[r²SCAN] LiPdZn2 (Fm-3m), under 5 GPa: cell length a = 5.944 angstrom, density ρ = 7.723 g/cm^3, average distance from each atom to its closest neighbor = 2.574 angstrom, ⟨d⟩ from the Zn site to its 8 NNs = 2.574 angstrom
[r²SCAN] ordered Si3.5Ge1.5C2 (R3m), biaxial ε_∥ = -0.75%, (0001) plane: N(E) within ~0.4 eV of E_F = 0.215 states/eV per atom
[r2SCAN+rVV10] GeS2 (P6222): hole effective mass (harmonic mean over directions) = 1.246 m_0
[LDA] Zn3SiS (P3m1) (remark: doubtful: it includes the strain energy of another functional's geometry): ΔE_f = -0.08 eV atom⁻¹
[r²SCAN] LuGdO3 (P3m1), in the LaGdO3 lattice: theoretical VBM–CBM gap = 4.07 eV
[LDA] LiAg7 (Fm-3m), in the LiPt7 lattice: N(E) within ~0.2 eV of E_F = 0.268 states/eV per atom, arithmetic mean of the Voigt and Reuss shear moduli = 57.94 GPa, aggregate Young's modulus Y (VRH) = 158.5 GPa, elastic stiffness c11 = 237.2 GPa, elastic stiffness c12 = 180.4 GPa, elastic stiffness c44 = 92.98 GPa
[RPBE] LaOs3Pb2 (P6/mmm): N(E) within ~0.2 eV of E_F = 1.240 states/eV per atom, electron spin polarization in an energy window around E_F = -6.33 %, largest single-site spin moment (m_max) = 0.198 μ_B
[optB88-vdW] Nb5Ti3N8 (P2/m) (remark: doubtful: the average over energy may be far from the value at the Fermi level itself, and can even change the other way): N(E) within ~0.4 eV of E_F = 0.447 states/eV per atom
[LDA] Hg2Zn2S3Se (P3m1), biaxial ε_∥ = -1.2%, (11-20) plane: total energy per atom referenced to zero strain = 1.777 meV/atom, mean biaxial stress (tension positive) = -1.031 GPa
[PBE] cubic CoPb2TeO6, biaxial ε_∥ = +2%, (001) plane (remark: not the ground state): V/N = 13.4 Å³ per atom [experimental value: unstrained CoPb2TeO6 (Fm-3m): volume 12.82 Å³/atom (diffraction)]
[LDA] YGaN2 (P-4m2): bulk modulus B_0 = 141 GPa
[MACE-MPA-0 (machine-learned potential)] CuO (P42/mmc), shear strain of +3% between the [110] and [001] directions (remark: without LO-TO splitting): maximum zone-center phonon frequency (no LO-TO splitting) = 459 cm-1 [experimental value: unstrained CuO (monoclinic (tenorite), C2/c): highest zone-centre phonon 625 cm⁻¹ (powder, 300 K, Raman spectroscopy)]
[PBE] ScInO3 (R3c): theoretical VBM–CBM gap = 2.93 eV
[SevenNet-0 (machine-learned potential)] ordered Sc0.5In0.5N (R-3m): energy difference ΔE with respect to the C2/m ordered configuration = 3.922 meV/atom
[PBEsol] Cd3S2Se (P3m1), biaxial ε_∥ = -3%, (10-10) plane: hole effective mass (harmonic mean over directions) = 0.278 m_0, total energy per atom referenced to zero strain = 11.49 meV/atom, mean biaxial stress (tension positive) = -2.266 GPa
[PBEsol] AgCrO2 (C2/m): largest single-site spin moment (m_max) = 2.640 μ_B
[PET-OMat-S (machine-learned potential)] CaCd2ZnO4 (Pm), shear strain of +1.2% between the [010] and [001] directions: total energy per atom referenced to zero strain = 0.147 meV/atom, tangential stress = 0.242 GPa
[PBE] ZrNb2Co9 (I4/mmm): V/N = 12.6 Å³ per atom
[PET-OMat-S (machine-learned potential)] La2VAlO6 (P4/mmm): arithmetic mean of the Voigt and Reuss shear moduli = 88.99 GPa, aggregate Young's modulus Y (VRH) = 228.0 GPa, elastic stiffness c11 = 305.8 GPa, elastic stiffness c12 = 115.8 GPa, elastic stiffness c13 = 111.2 GPa, elastic stiffness c33 = 276.4 GPa
[MACE-MPA-0 (machine-learned potential)] ordered Mg0.5Zn0.5O (R-3m): bulk modulus B_0 = 161 GPa
[AM05] face-centered cubic Pt: V/N = 14.9 Å³ per atom [experimental value: volume 15.08 Å³/atom (diffraction)]
[PBE] InGa2AlO6 (Cm) (remark: doubtful): hole effective mass (harmonic mean over directions) = 4.375 m_0
[PBE0@PBE] ordered Si0.5Ge0.5 (P63/mmc), uniaxially strained by +1.2% along [11-20]: theoretical VBM–CBM gap = 1.52 eV [experimental value: Si0.5Ge0.5 (alloy, amorphous): optical gap 1.45 eV (film, hydrogenated a-Si,Ge:H, about 50 at.% Ge, glow discharge, Tauc plot)]
[AM05+U] cubic Fe3O4: theoretical VBM–CBM gap = 0.00 eV